Relaxed structures from a DFT study of interstitial Au in HfS2 (P-3m1)

They can include metastable forms and reference structures, such as a clean host or a free molecule. Learned potentials proposed many of the starting structures, and made any amorphous part.

A periodic cell (AuHf18S36, charge +3), relaxed in r2SCAN+rVV10:
55
Lattice="10.8913 0 0 5.4457 9.4321 0 0 0 11.7602" pbc="T T T"
Hf 3.684 0.255 0.018
Hf 7.223 0.253 0.024
Hf 10.886 6.483 0.038
Hf 5.445 3.348 0.082
S 10.89 2.315 1.304
S 9.051 5.426 1.423
S 12.725 5.426 1.424
S 7.181 8.606 1.427
S 14.607 8.595 1.439
S 3.59 2.308 1.453
S 7.296 2.308 1.458
S 5.447 5.461 1.465
S 10.893 8.597 1.459
Au 0.002 0.002 2.937
S 1.734 0.841 4.435
S 5.452 0.837 4.416
S 9.161 0.829 4.445
S 7.292 4.01 4.45
S 10.893 3.974 4.407
S 9.046 7.126 4.417
S 12.751 7.129 4.418
S 3.616 4.012 4.452
S 5.45 7.121 4.568
Hf 5.457 2.953 5.835
Hf 10.9 6.087 5.789
Hf 9.117 9.183 5.849
Hf 1.803 3.012 5.909
Hf 9.104 3.019 5.91
Hf 3.628 6.061 5.935
Hf 7.268 6.062 5.927
Hf 12.659 9.178 5.856
Hf 5.439 9.181 6.142
S 3.606 1.863 7.23
S 7.296 1.855 7.235
S 5.45 5 7.335
S 9.126 5.057 7.322
S 12.668 5.058 7.322
S 10.892 8.163 7.285
S 10.898 1.931 7.357
S 7.335 8.18 7.369
S 14.455 8.179 7.379
S 1.888 1.259 10.259
S 5.45 1.272 10.347
S 9.005 1.257 10.264
S 3.674 4.378 10.312
S 7.216 4.379 10.309
S 10.887 4.437 10.298
S 5.443 7.503 10.278
S 9.046 7.578 10.398
S 12.736 7.574 10.403
Hf 10.899 0.255 11.493
Hf 9.07 3.374 11.706
Hf 12.711 3.38 11.699
Hf 7.237 6.416 11.723
Hf 14.537 6.425 11.725

A periodic cell (AuHf18S36, charge +1), relaxed in r2SCAN+rVV10:
55
Lattice="10.8913 0 0 5.4457 9.4321 0 0 0 11.7602" pbc="T T T"
Hf 5.451 3.142 0.009
S 3.619 2.091 1.413
S 7.279 2.092 1.411
S 10.895 2.123 1.36
S 9.074 5.237 1.405
S 12.716 5.24 1.402
S 5.45 5.254 1.408
S 7.279 8.376 1.37
S 10.898 8.389 1.407
S 14.51 8.375 1.362
Au 10.853 0.015 2.943
S 5.447 1.046 4.467
S 1.83 1.059 4.503
S 9.057 1.067 4.512
S 3.626 4.194 4.472
S 7.271 4.195 4.47
S 10.893 4.18 4.462
S 5.45 7.312 4.51
S 9.065 7.343 4.459
S 12.722 7.344 4.463
Hf 5.451 3.148 5.901
Hf 9.076 3.177 5.93
Hf 12.712 3.17 5.924
Hf 7.283 6.274 5.921
Hf 10.89 6.288 5.863
Hf 14.507 6.272 5.924
Hf 9.099 9.428 5.913
Hf 12.678 9.422 5.922
Hf 0.002 0 6.027
S 3.634 2.096 7.335
S 7.263 2.099 7.337
S 5.45 5.238 7.34
S 9.095 5.255 7.348
S 12.691 5.25 7.343
S 10.889 8.366 7.341
S 10.893 2.114 7.367
S 7.283 8.376 7.362
S 14.506 8.376 7.362
S 1.84 1.059 10.272
S 5.449 1.066 10.291
S 9.062 1.059 10.269
S 3.653 4.183 10.286
S 7.246 4.184 10.291
S 10.895 4.198 10.293
S 5.451 7.319 10.269
S 9.082 7.339 10.297
S 12.706 7.339 10.297
Hf 0.004 0.006 11.606
Hf 3.658 0.011 11.719
Hf 7.237 0.01 11.713
Hf 1.841 3.165 11.709
Hf 9.061 3.163 11.709
Hf 3.629 6.263 11.705
Hf 7.27 6.268 11.712
Hf 10.891 6.287 11.733

A periodic cell (AuHf18S36, charge +2, atomic moments summing to 0.8 μB), relaxed in r2SCAN+rVV10:
55
Lattice="10.8913 0 0 5.4457 9.4321 0 0 0 11.7602" pbc="T T T"
Hf 5.45 3.278 0.039
Hf 10.892 6.418 0.001
S 10.894 2.259 1.329
S 3.611 2.231 1.429
S 7.29 2.232 1.43
S 5.451 5.39 1.431
S 9.065 5.366 1.41
S 12.724 5.365 1.407
S 7.233 8.521 1.398
S 10.894 8.523 1.429
S 14.562 8.517 1.402
Au 0.002 0.001 2.938
S 5.448 0.914 4.443
S 10.891 4.046 4.443
S 9.051 7.205 4.445
S 12.732 7.204 4.444
S 1.779 0.919 4.472
S 9.107 0.915 4.474
S 3.616 4.072 4.465
S 7.275 4.069 4.464
S 5.446 7.177 4.545
Hf 10.892 6.158 5.834
Hf 5.447 3.018 5.872
Hf 1.81 3.062 5.927
Hf 9.085 3.066 5.925
Hf 3.615 6.131 5.933
Hf 7.272 6.131 5.93
Hf 9.11 9.275 5.886
Hf 12.667 9.268 5.89
Hf 5.437 9.269 6.082
S 3.615 1.949 7.29
S 7.274 1.944 7.289
S 5.444 5.088 7.342
S 9.109 5.123 7.342
S 12.674 5.125 7.341
S 10.89 8.236 7.319
S 10.892 1.99 7.363
S 7.306 8.248 7.366
S 14.476 8.246 7.372
S 1.865 1.189 10.262
S 5.452 1.199 10.314
S 9.035 1.188 10.267
S 3.668 4.311 10.293
S 7.232 4.313 10.291
S 10.896 4.348 10.292
S 5.451 7.446 10.27
S 9.065 7.492 10.343
S 12.726 7.488 10.345
Hf 10.903 0.167 11.552
Hf 3.675 0.168 11.743
Hf 7.233 0.163 11.748
Hf 9.068 3.304 11.704
Hf 12.726 3.304 11.702
Hf 7.256 6.369 11.708
Hf 14.533 6.374 11.707

A periodic cell (AuHf18S36, charge +1), relaxed in r2SCAN+rVV10:
55
Lattice="10.8913 0 0 5.4457 9.4321 0 0 0 11.7602" pbc="T T T"
Hf 3.615 0.019 0.004
S 12.638 5.231 1.329
S 3.6 2.135 1.388
S 7.239 2.115 1.394
S 10.885 2.116 1.384
S 5.446 5.25 1.37
S 9.059 5.268 1.389
S 7.229 8.4 1.409
S 10.884 8.389 1.398
S 14.502 8.415 1.368
Au 3.492 6.032 2.924
S 1.855 1.049 4.471
S 5.507 1.047 4.469
S 9.12 1.028 4.453
S 3.681 4.121 4.532
S 7.287 4.184 4.46
S 10.961 4.188 4.468
S 5.498 7.336 4.488
S 9.123 7.327 4.464
S 12.741 7.343 4.49
Hf 0.052 0.009 5.905
Hf 3.683 0.004 5.89
Hf 7.308 0.023 5.919
Hf 5.524 3.12 5.944
Hf 9.121 3.139 5.855
Hf 7.319 6.284 5.906
Hf 10.913 6.274 5.918
Hf 1.832 3.114 5.958
Hf 3.68 6.286 5.998
S 3.681 2.082 7.349
S 7.336 2.092 7.348
S 10.909 2.087 7.346
S 9.119 5.217 7.328
S 7.311 8.379 7.326
S 10.939 8.38 7.327
S 5.508 5.227 7.357
S 12.738 5.231 7.359
S 14.569 8.388 7.353
S 1.81 1.041 10.274
S 5.413 1.054 10.287
S 9.058 1.069 10.286
S 3.618 4.201 10.258
S 7.244 4.219 10.292
S 10.861 4.213 10.269
S 5.437 7.362 10.27
S 9.049 7.378 10.273
S 12.677 7.369 10.262
Hf 14.5 6.316 11.623
Hf 7.236 0.033 11.71
Hf 10.883 0.03 11.712
Hf 5.431 3.139 11.695
Hf 12.678 3.131 11.657
Hf 9.058 3.163 11.722
Hf 7.264 6.326 11.712
Hf 10.837 6.323 11.68

A periodic cell (AuHf18S36, charge +1), relaxed in r2SCAN+rVV10 with forces of up to 0.15 eV/Å left:
55
Lattice="10.8913 0 0 5.4457 9.4321 0 0 0 11.7602" pbc="T T T"
Hf 12.694 3.138 0.026
Hf 10.875 6.286 0.024
Hf 14.508 6.284 0.029
S 7.242 2.089 1.227
S 3.651 2.103 1.405
S 10.844 2.105 1.409
S 5.436 5.198 1.403
S 9.055 5.199 1.405
S 7.249 8.384 1.431
S 10.907 8.406 1.398
S 14.477 8.405 1.402
S 12.692 5.237 1.455
Au 7.292 2.116 3.586
S 9.183 0.927 4.503
S 5.305 0.969 4.506
S 3.601 4.186 4.48
S 10.865 4.184 4.469
S 7.21 4.356 4.497
S 12.687 7.321 4.476
S 1.789 0.995 4.568
S 5.457 7.349 4.579
S 9.011 7.347 4.57
Hf 5.399 3.147 5.915
Hf 9.075 3.148 5.901
Hf 12.681 3.13 5.923
Hf 10.867 6.284 5.921
Hf 14.505 6.283 5.936
Hf 12.676 9.394 5.915
Hf 9.02 9.406 6.044
Hf 7.237 6.306 6.07
Hf 5.448 9.41 6.067
S 7.24 2.087 7.297
S 12.677 5.228 7.346
S 3.608 2.123 7.384
S 10.852 2.13 7.386
S 5.39 5.207 7.399
S 9.085 5.198 7.385
S 10.895 8.357 7.387
S 14.463 8.36 7.397
S 7.238 8.374 7.503
S 5.411 1.032 10.257
S 9.085 1.036 10.264
S 1.798 1.06 10.328
S 3.565 4.22 10.292
S 7.25 4.211 10.269
S 10.926 4.215 10.292
S 5.422 7.329 10.33
S 9.072 7.327 10.328
S 12.693 7.272 10.29
Hf 5.378 3.168 11.621
Hf 9.12 3.171 11.626
Hf 12.694 9.369 11.614
Hf 9.057 9.427 11.742
Hf 7.244 6.293 11.75
Hf 16.328 9.425 11.751

A periodic cell (AuHf18S36, charge +1), relaxed in r2SCAN+rVV10:
55
Lattice="10.8913 0 0 5.4457 9.4321 0 0 0 11.7602" pbc="T T T"
Hf 3.637 6.3 0.003
S 10.937 2.075 1.336
S 3.635 2.111 1.39
S 7.252 2.09 1.362
S 5.461 5.244 1.409
S 12.704 5.235 1.403
S 9.086 5.259 1.364
S 7.256 8.387 1.393
S 10.909 8.39 1.393
S 14.538 8.409 1.397
Au 9.166 2.901 2.935
S 1.783 1.017 4.461
S 5.451 1.021 4.46
S 9.059 0.959 4.531
S 3.611 4.158 4.46
S 7.235 4.169 4.486
S 10.883 4.17 4.497
S 5.437 7.316 4.473
S 9.058 7.298 4.456
S 12.684 7.311 4.474
Hf 1.829 3.103 5.912
Hf 5.415 3.109 5.905
Hf 3.616 6.257 5.898
Hf 7.243 6.27 5.908
Hf 10.875 6.287 5.917
Hf 5.458 9.38 5.949
Hf 9.058 9.408 5.861
Hf 12.654 9.381 5.944
Hf 9.057 3.109 6.009
S 3.619 2.051 7.334
S 5.432 5.208 7.33
S 12.688 5.205 7.327
S 14.505 8.345 7.345
S 7.275 8.353 7.344
S 7.22 2.062 7.36
S 10.891 2.068 7.36
S 9.06 5.222 7.353
S 10.85 8.36 7.353
S 9.083 1.04 10.256
S 1.829 1.054 10.283
S 5.452 1.057 10.296
S 3.644 4.223 10.277
S 7.256 4.208 10.269
S 10.911 4.211 10.26
S 5.438 7.319 10.275
S 9.083 7.343 10.29
S 12.729 7.331 10.283
Hf 9.091 3.152 11.612
Hf 3.634 0.002 11.729
Hf 1.855 3.17 11.689
Hf 5.432 3.167 11.71
Hf 7.261 6.302 11.717
Hf 10.914 6.308 11.708
Hf 5.459 9.396 11.671
Hf 12.713 9.412 11.696

A periodic cell (AuHf18S36, charge +1), relaxed in r2SCAN+rVV10:
55
Lattice="10.8913 0 0 5.4457 9.4321 0 0 0 11.7602" pbc="T T T"
Hf 9.028 3.157 0.003
S 7.153 8.358 1.227
S 3.572 2.082 1.371
S 7.202 2.106 1.412
S 10.846 2.076 1.383
S 5.417 5.258 1.367
S 8.997 5.273 1.377
S 12.646 5.25 1.4
S 10.817 8.399 1.37
S 14.489 8.406 1.372
Au 8.294 8.92 3.214
S 5.491 1.022 4.48
S 9.127 1.018 4.484
S 1.773 1.147 4.522
S 3.664 4.162 4.496
S 7.302 4.171 4.488
S 10.971 4.178 4.539
S 9.179 7.161 4.526
S 5.508 7.314 4.502
S 12.744 7.301 4.495
Hf 5.497 3.117 5.917
Hf 9.128 3.122 5.907
Hf 3.683 6.263 5.886
Hf 12.757 9.416 5.913
Hf 1.881 3.162 6.019
Hf 7.276 6.223 5.987
Hf 10.988 6.252 6.007
Hf 5.445 9.395 5.977
Hf 9.14 9.418 5.951
S 7.309 2.07 7.344
S 7.315 8.362 7.34
S 3.701 2.056 7.379
S 10.93 2.069 7.374
S 5.476 5.197 7.368
S 9.12 5.205 7.375
S 12.799 5.242 7.412
S 10.939 8.384 7.371
S 14.548 8.351 7.363
S 1.762 1.085 10.242
S 5.375 7.338 10.248
S 9.044 7.33 10.235
S 5.416 1.068 10.265
S 8.981 1.094 10.259
S 7.217 4.141 10.256
S 3.579 4.199 10.291
S 10.832 4.195 10.294
S 12.653 7.352 10.293
Hf 3.597 0.019 11.613
Hf 10.782 0.047 11.607
Hf 7.208 6.229 11.593
Hf 7.21 0.011 11.734
Hf 5.388 3.152 11.73
Hf 12.651 3.163 11.716
Hf 10.84 6.287 11.705
Hf 14.46 6.292 11.724

A periodic cell (AuHf36S72, charge +3), relaxed in r2SCAN+rVV10:
109
Lattice="10.8913 -6.2881 -5.8801 0 12.5762 -5.8801 10.8913 6.2881 5.8801" pbc="T T T"
Au 10.892 6.287 -8.822
S 10.89 -2.049 -7.385
S 9.068 1.07 -7.288
S 12.714 1.07 -7.289
S 7.292 4.16 -7.296
S 14.492 4.16 -7.297
S 5.452 7.327 -7.314
S 9.155 7.267 -7.312
S 12.627 7.266 -7.315
S 16.331 7.331 -7.315
S 3.584 10.513 -7.253
S 7.263 10.478 -7.311
S 10.891 10.47 -7.348
S 14.52 10.478 -7.312
S 10.891 4.128 -7.151
S 18.199 10.513 -7.249
Hf 10.892 -0.001 -5.881
Hf 7.205 6.215 -5.877
Hf 14.579 6.215 -5.879
Hf 5.444 9.427 -5.884
Hf 16.338 9.431 -5.881
Hf 9.096 9.487 -5.882
Hf 12.687 9.488 -5.884
Hf 9.051 3.085 -5.776
Hf 12.732 3.087 -5.777
Hf 10.891 6.219 -5.614
S 10.892 -4.129 -4.61
S 9.07 -1.072 -4.473
S 12.714 -1.07 -4.473
S 16.345 5.223 -4.452
S 14.477 8.35 -4.513
S 7.306 8.351 -4.512
S 9.093 11.525 -4.458
S 12.688 11.527 -4.462
S 10.893 2.048 -4.377
S 7.211 2.067 -4.412
S 14.574 2.068 -4.415
S 5.437 5.225 -4.449
S 9.014 5.224 -4.358
S 12.77 5.225 -4.359
S 3.625 8.386 -4.448
S 10.892 8.412 -4.417
S 18.155 8.386 -4.45
S 5.444 11.531 -4.45
S 16.345 11.53 -4.448
S 1.738 11.596 -4.45
S 20.047 11.596 -4.446
S 1.879 1.064 -1.522
S 19.905 1.062 -1.523
S 3.681 4.218 -1.469
S 18.102 4.218 -1.467
S 10.891 16.739 -1.465
S 5.456 1.061 -1.431
S 9.063 1.056 -1.449
S 12.719 1.052 -1.444
S 16.331 1.064 -1.431
S 7.264 4.188 -1.431
S 10.892 4.189 -1.432
S 14.519 4.189 -1.429
S 5.457 7.328 -1.449
S 9.081 7.334 -1.44
S 12.704 7.336 -1.439
S 16.326 7.33 -1.447
S 7.268 10.483 -1.448
S 10.892 10.494 -1.431
S 14.516 10.483 -1.444
S 9.096 13.625 -1.423
S 12.69 13.624 -1.422
Hf 1.84 3.201 -0.104
Hf 19.943 3.2 -0.105
Hf 7.275 0.013 0.006
Hf 10.888 0.039 -0.043
Hf 14.513 0.013 0.006
Hf 3.69 0.068 -0.004
Hf 18.096 0.072 -0.003
Hf 5.468 3.174 0.023
Hf 9.082 3.155 0.006
Hf 12.701 3.156 0.008
Hf 16.315 3.176 0.026
Hf 3.643 6.287 -0.001
Hf 7.279 6.286 -0.001
Hf 10.892 6.287 -0.001
Hf 14.504 6.287 0
Hf 18.139 6.287 0
Hf 5.469 9.398 -0.028
Hf 9.082 9.418 -0.009
Hf 12.7 9.418 -0.008
Hf 16.315 9.4 -0.023
Hf 10.892 12.537 0.041
Hf 7.272 12.562 -0.008
Hf 14.509 12.562 -0.003
Hf 9.098 15.663 0.002
Hf 12.689 15.664 0
S 3.599 2.126 1.415
S 7.268 2.092 1.446
S 10.891 2.08 1.43
S 14.516 2.091 1.446
S 18.183 2.126 1.416
S 5.456 5.244 1.446
S 9.08 5.24 1.438
S 12.703 5.24 1.439
S 16.326 5.245 1.449
S 7.265 8.385 1.428
S 10.891 8.385 1.43
S 14.518 8.386 1.43
S 9.063 11.521 1.443
S 12.719 11.521 1.447
S 10.893 14.68 1.466
Hf 10.892 6.356 5.613

A periodic cell (AuHf36S72, charge +1), relaxed in r2SCAN+rVV10:
109
Lattice="10.8913 -6.2881 -5.8801 0 12.5762 -5.8801 10.8913 6.2881 5.8801" pbc="T T T"
Au 10.852 6.301 -8.816
S 10.891 -2.08 -7.337
S 9.073 1.067 -7.298
S 12.708 1.066 -7.298
S 7.271 4.201 -7.282
S 14.51 4.199 -7.284
S 5.458 7.328 -7.295
S 16.322 7.328 -7.3
S 3.642 10.475 -7.334
S 7.275 10.476 -7.294
S 10.889 10.47 -7.28
S 14.505 10.476 -7.298
S 18.138 10.474 -7.338
S 10.89 4.176 -7.236
S 12.715 7.347 -7.239
S 9.06 7.35 -7.233
Hf 10.89 0.001 -5.88
Hf 5.444 9.434 -5.878
Hf 16.335 9.433 -5.881
Hf 9.051 3.128 -5.828
Hf 12.73 3.128 -5.829
Hf 7.231 6.276 -5.825
Hf 14.546 6.277 -5.832
Hf 9.072 9.466 -5.822
Hf 12.708 9.463 -5.828
Hf 10.891 6.289 -5.711
S 10.89 -4.174 -4.525
S 9.074 -1.064 -4.463
S 12.707 -1.064 -4.463
S 3.613 8.391 -4.46
S 18.167 8.392 -4.465
S 1.822 11.521 -4.521
S 5.43 11.539 -4.458
S 16.35 11.538 -4.463
S 19.954 11.519 -4.526
S 7.24 2.081 -4.424
S 10.89 2.082 -4.422
S 14.54 2.081 -4.425
S 5.421 5.232 -4.423
S 9.049 5.225 -4.377
S 12.732 5.226 -4.379
S 16.357 5.233 -4.426
S 7.245 8.392 -4.42
S 10.892 8.414 -4.376
S 14.534 8.392 -4.424
S 9.071 11.556 -4.421
S 12.709 11.553 -4.423
S 1.842 1.064 -1.501
S 5.465 1.058 -1.453
S 16.313 1.058 -1.455
S 19.94 1.065 -1.502
S 3.649 4.208 -1.455
S 18.131 4.209 -1.455
S 9.072 13.6 -1.457
S 12.709 13.601 -1.454
S 10.892 16.74 -1.503
S 9.077 1.045 -1.429
S 12.703 1.045 -1.43
S 7.259 4.193 -1.432
S 10.89 4.191 -1.429
S 14.521 4.194 -1.432
S 5.443 7.343 -1.431
S 9.073 7.338 -1.429
S 12.707 7.338 -1.429
S 16.338 7.343 -1.431
S 7.255 10.48 -1.432
S 10.89 10.481 -1.432
S 14.526 10.481 -1.431
Hf 18.124 0.014 -0.052
Hf 1.84 3.162 -0.052
Hf 19.942 3.163 -0.053
Hf 9.073 15.69 -0.055
Hf 3.655 0.013 -0.046
Hf 7.26 0.007 0.002
Hf 10.891 0.01 0.003
Hf 14.518 0.005 0.001
Hf 5.453 3.149 0
Hf 9.075 3.147 0.001
Hf 12.705 3.147 0.001
Hf 16.328 3.149 0
Hf 3.635 6.289 0.001
Hf 7.261 6.289 0.001
Hf 10.89 6.289 0
Hf 14.519 6.289 0.001
Hf 18.146 6.289 0.001
Hf 5.453 9.429 0.002
Hf 9.075 9.432 0
Hf 12.705 9.432 0
Hf 16.328 9.429 0.003
Hf 7.261 12.572 -0.001
Hf 10.89 12.568 -0.001
Hf 14.517 12.573 0.001
Hf 12.708 15.692 -0.049
S 3.618 2.091 1.405
S 7.254 2.099 1.434
S 10.89 2.098 1.434
S 14.526 2.097 1.433
S 18.163 2.09 1.403
S 5.443 5.236 1.433
S 9.073 5.24 1.431
S 12.707 5.24 1.431
S 16.338 5.236 1.432
S 7.26 8.384 1.434
S 10.89 8.387 1.43
S 14.521 8.385 1.434
S 9.077 11.533 1.431
S 12.702 11.533 1.432
S 10.889 14.685 1.403
Hf 10.891 6.289 5.711

A periodic cell (AuHf36S72, charge +2, atomic moments summing to 0.8 μB), relaxed in r2SCAN+rVV10:
109
Lattice="10.8913 -6.2881 -5.8801 0 12.5762 -5.8801 10.8913 6.2881 5.8801" pbc="T T T"
Au 10.892 6.289 -8.821
S 10.891 -2.065 -7.362
S 9.069 1.072 -7.29
S 12.714 1.072 -7.291
S 7.282 4.186 -7.291
S 14.501 4.186 -7.291
S 5.453 7.328 -7.306
S 9.111 7.304 -7.278
S 12.67 7.304 -7.281
S 16.331 7.329 -7.308
S 3.616 10.492 -7.296
S 7.268 10.476 -7.306
S 10.892 10.464 -7.313
S 14.515 10.476 -7.307
S 18.168 10.493 -7.295
S 10.891 4.15 -7.182
Hf 10.892 0.001 -5.881
Hf 7.217 6.25 -5.853
Hf 14.567 6.249 -5.855
Hf 5.446 9.432 -5.881
Hf 16.337 9.432 -5.881
Hf 9.08 9.471 -5.854
Hf 12.703 9.472 -5.855
Hf 9.045 3.107 -5.797
Hf 12.737 3.107 -5.797
Hf 10.89 6.254 -5.654
S 10.892 -4.149 -4.58
S 9.069 -1.071 -4.47
S 12.714 -1.071 -4.471
S 3.624 8.389 -4.455
S 7.275 8.373 -4.465
S 14.507 8.372 -4.467
S 18.159 8.389 -4.454
S 5.439 11.536 -4.454
S 16.344 11.535 -4.453
S 1.78 11.56 -4.483
S 20.005 11.561 -4.481
S 7.221 2.075 -4.419
S 10.892 2.066 -4.399
S 14.563 2.075 -4.42
S 5.431 5.233 -4.44
S 9.034 5.231 -4.366
S 12.75 5.232 -4.367
S 16.352 5.233 -4.441
S 10.892 8.416 -4.396
S 9.088 11.536 -4.443
S 12.695 11.535 -4.443
S 1.858 1.058 -1.515
S 19.925 1.057 -1.514
S 3.672 4.214 -1.461
S 18.111 4.213 -1.461
S 10.891 16.736 -1.485
S 5.461 1.056 -1.44
S 9.072 1.053 -1.442
S 12.712 1.053 -1.441
S 16.323 1.056 -1.439
S 7.266 4.19 -1.431
S 10.892 4.194 -1.434
S 14.518 4.19 -1.431
S 5.455 7.338 -1.44
S 9.08 7.337 -1.438
S 12.704 7.337 -1.438
S 16.328 7.338 -1.44
S 7.271 10.483 -1.442
S 10.891 10.487 -1.436
S 14.512 10.482 -1.442
S 9.088 13.618 -1.437
S 12.695 13.617 -1.437
Hf 1.847 3.182 -0.083
Hf 19.937 3.182 -0.083
Hf 3.675 0.039 -0.027
Hf 7.273 0.008 0.003
Hf 10.891 0.027 -0.022
Hf 14.511 0.008 0.004
Hf 18.108 0.039 -0.025
Hf 5.467 3.158 0.015
Hf 9.085 3.152 0.005
Hf 12.698 3.153 0.005
Hf 16.316 3.158 0.016
Hf 3.646 6.289 0
Hf 7.277 6.288 0
Hf 10.892 6.288 0
Hf 14.506 6.288 0.001
Hf 18.137 6.288 0
Hf 5.468 9.418 -0.015
Hf 9.085 9.424 -0.004
Hf 12.698 9.424 -0.004
Hf 16.316 9.418 -0.014
Hf 10.892 12.549 0.022
Hf 7.273 12.568 -0.004
Hf 14.51 12.568 -0.003
Hf 9.081 15.681 -0.026
Hf 12.703 15.681 -0.027
S 3.609 2.102 1.411
S 7.271 2.094 1.442
S 10.891 2.089 1.436
S 14.512 2.093 1.442
S 18.174 2.103 1.412
S 5.455 5.238 1.44
S 9.08 5.239 1.438
S 12.703 5.24 1.439
S 16.329 5.239 1.441
S 7.266 8.386 1.431
S 10.892 8.382 1.434
S 14.517 8.386 1.432
S 9.071 11.524 1.442
S 12.711 11.524 1.442
S 10.892 14.689 1.432
Hf 10.893 6.323 5.653

A periodic cell (AuHf18S36, charge +3), relaxed in HSE06:
55
Lattice="10.8913 0 0 5.4457 9.4321 0 0 0 11.7602" pbc="T T T"
Hf 3.686 0.257 0.026
Hf 7.227 0.254 0.031
Hf 10.887 6.488 0.038
Hf 5.449 3.345 0.089
S 10.891 2.308 1.289
S 3.585 2.315 1.448
S 9.055 5.422 1.419
S 12.726 5.426 1.42
S 7.154 8.617 1.433
S 14.636 8.607 1.444
S 7.308 2.313 1.452
S 5.449 5.458 1.468
S 10.896 8.597 1.461
Au 0.002 0.002 2.936
S 1.704 0.829 4.431
S 5.45 0.835 4.414
S 9.187 0.82 4.439
S 10.892 3.979 4.404
S 9.034 7.123 4.422
S 12.755 7.123 4.42
S 3.615 4.013 4.456
S 7.287 4.013 4.456
S 5.448 7.128 4.584
Hf 5.454 2.945 5.836
Hf 10.897 6.091 5.782
Hf 9.114 9.183 5.843
Hf 12.66 9.175 5.848
Hf 1.798 3.016 5.902
Hf 9.104 3.023 5.904
Hf 3.626 6.058 5.944
Hf 7.264 6.06 5.941
Hf 5.434 9.179 6.17
S 7.304 1.849 7.223
S 3.594 1.859 7.221
S 5.446 4.99 7.341
S 9.132 5.058 7.322
S 12.656 5.057 7.321
S 10.89 8.168 7.276
S 10.896 1.941 7.362
S 7.344 8.183 7.38
S 14.441 8.177 7.389
S 1.901 1.258 10.25
S 8.995 1.255 10.253
S 3.686 4.379 10.315
S 7.21 4.38 10.308
S 10.891 4.446 10.289
S 5.445 7.493 10.274
S 5.452 1.269 10.357
S 9.038 7.584 10.41
S 12.745 7.577 10.414
Hf 10.903 0.257 11.465
Hf 9.076 3.379 11.692
Hf 12.71 3.384 11.689
Hf 7.238 6.411 11.729
Hf 14.541 6.421 11.732

A periodic cell (AuHf18S36, charge +2, net moment 1 μB), relaxed in HSE06:
55
Lattice="10.8913 0 0 5.4457 9.4321 0 0 0 11.7602" pbc="T T T"
Hf 10.892 6.418 0.003
Hf 5.45 3.275 0.05
S 10.895 2.249 1.315
S 3.604 2.232 1.427
S 7.298 2.232 1.426
S 5.451 5.39 1.433
S 9.066 5.36 1.406
S 12.723 5.36 1.405
S 7.216 8.527 1.398
S 10.895 8.522 1.431
S 14.58 8.525 1.402
Au 0.002 0.001 2.937
S 5.447 0.914 4.443
S 10.891 4.046 4.44
S 9.043 7.205 4.449
S 12.738 7.204 4.446
S 1.761 0.911 4.472
S 9.124 0.909 4.475
S 3.618 4.077 4.468
S 7.274 4.075 4.468
S 5.446 7.187 4.558
Hf 10.892 6.161 5.823
Hf 5.447 3.018 5.87
Hf 1.811 3.062 5.919
Hf 9.085 3.067 5.919
Hf 3.618 6.134 5.94
Hf 7.268 6.133 5.939
Hf 9.105 9.279 5.88
Hf 12.67 9.271 5.883
Hf 5.437 9.271 6.105
S 3.613 1.95 7.283
S 7.277 1.945 7.282
S 5.443 5.084 7.347
S 9.115 5.125 7.337
S 12.668 5.125 7.336
S 10.889 8.239 7.307
S 10.892 2.001 7.367
S 14.468 8.248 7.382
S 7.313 8.251 7.376
S 1.873 1.187 10.252
S 5.453 1.197 10.327
S 9.028 1.185 10.256
S 3.674 4.311 10.299
S 7.227 4.311 10.296
S 10.897 4.351 10.287
S 5.45 7.435 10.266
S 9.063 7.492 10.351
S 12.727 7.487 10.352
Hf 10.903 0.165 11.528
Hf 3.671 0.164 11.75
Hf 9.072 3.302 11.695
Hf 12.723 3.302 11.693
Hf 7.256 6.369 11.714
Hf 14.532 6.374 11.714
Hf 7.237 0.159 11.753

A periodic cell (AuHf18S36, charge +1), relaxed in HSE06:
55
Lattice="10.8913 0 0 5.4457 9.4321 0 0 0 11.7602" pbc="T T T"
Hf 5.449 3.14 0.01
S 3.615 2.09 1.407
S 7.281 2.091 1.404
S 10.895 2.119 1.352
S 9.074 5.237 1.398
S 12.716 5.24 1.393
S 5.449 5.257 1.398
S 7.275 8.38 1.361
S 10.897 8.391 1.399
S 14.515 8.379 1.352
Au 10.853 0.015 2.941
S 5.447 1.044 4.475
S 1.824 1.055 4.513
S 9.063 1.064 4.521
S 3.626 4.193 4.479
S 7.274 4.196 4.479
S 10.892 4.176 4.469
S 5.451 7.318 4.519
S 9.063 7.343 4.466
S 12.724 7.345 4.472
Hf 5.452 3.147 5.904
Hf 9.077 3.174 5.937
Hf 12.712 3.167 5.929
Hf 7.283 6.274 5.929
Hf 10.89 6.287 5.863
Hf 14.507 6.27 5.93
Hf 9.099 9.427 5.92
Hf 12.681 9.424 5.929
Hf 5.447 9.431 6.038
S 3.635 2.095 7.337
S 7.263 2.099 7.341
S 5.451 5.237 7.343
S 12.688 5.251 7.346
S 10.889 8.363 7.344
S 10.895 2.115 7.375
S 9.098 5.255 7.351
S 7.284 8.375 7.371
S 14.503 8.374 7.372
S 1.843 1.061 10.262
S 5.448 1.069 10.286
S 9.059 1.06 10.261
S 3.655 4.182 10.284
S 7.242 4.183 10.289
S 10.895 4.198 10.291
S 5.452 7.318 10.262
S 9.083 7.342 10.295
S 12.704 7.34 10.292
Hf 0.006 0.007 11.595
Hf 3.657 0.012 11.712
Hf 7.238 0.011 11.706
Hf 1.84 3.164 11.703
Hf 9.062 3.163 11.702
Hf 3.627 6.266 11.698
Hf 7.272 6.27 11.707
Hf 10.891 6.288 11.73
